1. Pt2CuGa (No. 47): HSE06 computed E_gap 0.00 eV
2. NaLi2BrI2 (No. 139): r²SCANh computed E_gap 5.35 eV
3. Li2RhIn (F-43m): LDA computed E_gap 0.00 eV
4. BeZn3Cd2S4Se2 (No. 1): HSE06 computed E_gap 2.82 eV
5. Ba4Zr3PbO12 (Im-3m), -0.8% uniaxial strain along [111]: r²SCANh (remark: doubtful: the step to a band edge, which was taken from another method's bands, may not hold here) computed E_gap 3.79 eV
6. Nb3WS8 (No. 160): PBEsol+SOC computed E_gap 0.00 eV
7. Cd4ZnSe2Te3 (No. 160), with the lattice vectors of Hg4ZnSe2Te3: LDA (remark: doubtful: the gap is so narrow that the bands may be crossed or inverted) computed E_gap 0.03 eV
8. ε-TiO, (0001)-plane biaxial strain: +4.5%: WC computed E_gap 0.00 eV
9. Zn5HgS2Te4 (No. 156): LDA computed E_gap 0.00 eV
10. Mg4Cu2In (No. 166): HSE06 computed E_gap 0.00 eV
11. Na2YBiTe4 (P2/m), -2% biaxial strain in the (100) plane: HSE06 computed E_gap 2.04 eV
12. PtRh (No. 123): HSE06 computed E_gap 0.00 eV
13. Be2ZnHgS4 (P-42m), -1% biaxial strain in the (001) plane: HSE06 computed E_gap 2.95 eV
14. cubic perovskite SrFeO3 (No. 221), under uniaxial strain of +4.5% in the [001] direction: HSE06 computed E_gap 0.00 eV; vs expt.: SrFeO3 (Pm-3m): band gap 0.0 eV (film, ellipsometry)
15. YZn3P3 (No. 194): r²SCAN+rVV10 computed E_gap 0.39 eV
16. LiCuAl2Se4 (I-4): LC-ωPBE computed E_gap 7.84 eV
17. SrAs2Se2S2 (P1): HSE06 computed E_gap 1.90 eV
18. Ag2InBS4 (I-4): DD-r²SCANH computed E_gap 2.41 eV
19. Mn2CoGa (No. 216), (111)-plane biaxial strain: +2.4%: LAK computed E_gap 0.00 eV; vs expt.: unstrained Mn2CoGa (F-43m): band gap 0 eV (metallic, no gap)
20. Sc2NiAl (No. 123), with the lattice vectors of Sc2NiIn: PBEsol computed E_gap 0.00 eV
21. Si2Sn (No. 129): HSE06 computed E_gap 0.00 eV
22. NaIrS2 (P-3m1): GW (G₀W₀@HSE06) computed E_gap 2.40 eV
23. Na2ZnGeS3Te (No. 8): DD-r²SCANH computed E_gap 2.31 eV
24. CdTe, shear strain of +2.25% between the [110] and [001] directions: HSE06 computed E_gap 1.46 eV; vs expt.: unstrained CdTe (F-43m): band gap 1.5 eV (bulk)
25. RbLiZnSe2 (No. 119): HSE06 computed E_gap 2.94 eV
26. VAu3 (No. 166): HSEsol computed E_gap 0.00 eV
27. PtNiGe2Si2 (No. 166): HSE06 computed E_gap 0.00 eV
28. HfTiNbC3 (I4mm): HSE06 computed E_gap 0.00 eV
29. Sb4Se3 (No. 62), at a pressure of 1 GPa: rVV10 computed E_gap 0.62 eV
30. TiPtZn (No. 63): HSE06 computed E_gap 0.00 eV
31. ZrRu2Zn (No. 123): BEEF-vdW computed E_gap 0.00 eV
32. InAl5PAs5 (Pmm2), at 4 GPa: DD-r²SCANH computed E_gap 2.05 eV